Calculated properties

Formula & Symmetry & Case & measured & Method & Remark & Result \\
\hline
Co2Ge & Pnma & - & - & GGA-PBEsol & doubtful & enthalpy of formation -0.22 eV/atom \\
Al$_{3}$CuNiCo & Cmcm, orthorhombic & P = 3 GPa & - & r²SCAN & - & longest Co–neighbour distance in the first coordination sphere 2.924 Å; volumetric change -1.796 % \\
wolframite-type magnesium tungsten oxide & - & under biaxial strain of +1.6% in the (100) plane, other dimensions fixed & - & AM05 & doubtful: the differences between the cells may be largely numerical noise or rounding & electron effective mass m* 2.29 m_e \\
yttrium niobate & Cmmm, orthorhombic & - & YNbO4 (C2/c): volume = 12.22 Å³/atom (diffraction) & GGA-PBEsol & - & volume per atom 13.1 Å3/atom \\